crystal	symmetry	system	theory	remark	result	experimental value
Mo₄SSe₇	No. 6	-	PBE0	-	theoretical band gap 2.02 eV	-
HgBe₃S₂Se₂	No. 156	-	HSE06@PBE	-	theoretical smallest direct gap 2.418 eV	-
Ta6SnGe	Pm-3	-	PET-OMat-S (machine-learned potential)	-	bulk modulus 182 GPa	-
HgCdSTe	No. 160	-0.75% biaxial strain in the (10-10) plane	PBEsol	-	volume 29.2 Å³ per atom	-
CdHgTe2	P3m1	+0.5% biaxial strain in the (0001) plane	PET-MAD-S 1.6+D3(BJ) (machine-learned potential)	-	energy relative to the unstrained cell 0.400 meV/atom; mean in-plane stress, positive in tension 0.368 GPa	-
rock salt RbBr	No. 225	+1% biaxial strain in the (001) plane	PBE+D3(BJ)	-	volume 41.8 Å³ per atom	unstrained RbBr (Fm-3m): volume 40.65 Å³/atom (diffraction)
D022-TiGa3	I4/mmm	+1.6% biaxial strain in the (100) plane	PBEsol	doubtful	strain normal to the (100) plane -1.075 %	-
Al2PAs	R3m	-	PBEsol	-	elastic constant C13 42.19 GPa; elastic constant C33 153.4 GPa; elastic constant C44 37.39 GPa; Poisson's ratio (Hill average) 0.273; Vickers hardness (empirical estimate) 6.416 GPa; longitudinal speed of sound in a polycrystal 6.659 km/s	-